Within r2SCAN+U+rVV10, CsNi₂SiAsO₇ in R3̄, #148 is found to have a volume of 13.3 Å³ per atom.
BeAl2O4 in Pnma was studied in HSE06, where its volume equals 8.1 Å³ per atom. Experiment gives it a volume of 8.16 Å³/atom (diffraction).
zirconium tritelluride in P2₁/m, #11 was studied in r2SCAN+rVV10, where its volume equals 29.5 Å³ per atom. As measured, ZrTe3 (P21/m) has a volume of 28.95 Å³/atom (293 K, diffraction).
Tl4Sr8PdNb11O39F in P4 was studied in r2SCANh, where its volume equals 14.5 Å³ per atom.
Within r2SCAN+rVV10, GaCl₂F in Ama2, #40 is found to have a volume of 28.5 Å³ per atom.
Within r2SCAN+rVV10, YSc7C6 in R3 is found to have a volume of 13.8 Å³ per atom.
Within GGA-PBEsol, CaY₄AgAlBi in Fmmm, #69 is found to have a volume of 26.8 Å³ per atom.
Within r2SCAN+rVV10, Cs2RbPd3In5 in P-3m1 is found to have a volume of 38.0 Å³ per atom.
Pt2Ag2B in P4/mbm was studied in r²SCAN, where its volume equals 15.3 Å³ per atom.
Within r2SCAN+rVV10, germanium diselenide in P3̄m1, #164 is found to have a volume of 23.0 Å³ per atom.
AgHg₂AlO₄ in P4̄2₁c, #114 was studied in r2SCAN+rVV10, where its volume equals 14.2 Å³ per atom.
Within r²SCAN, Sc₃HfZrCN₄ in P6₃mc, #186 is found to have a volume of 11.9 Å³ per atom.